Calculated properties

formula, symmetry, expt., theory, mean atomic volume [A^3/atom]
Al5Ga4Am3, "P4/mmm, No. 123", -, PBE, 19.8
Zn2Rh2Sr, "I4/mmm, No. 139", -, PBE, 19.5
L10 FePd, P4/mmm, -, r2SCAN, 13.7
ScAlO3, P63/mmc, "ScAlO3 (Pnma): volume 9.30 Å³/atom (293 K, diffraction)", r2SCAN, 10.3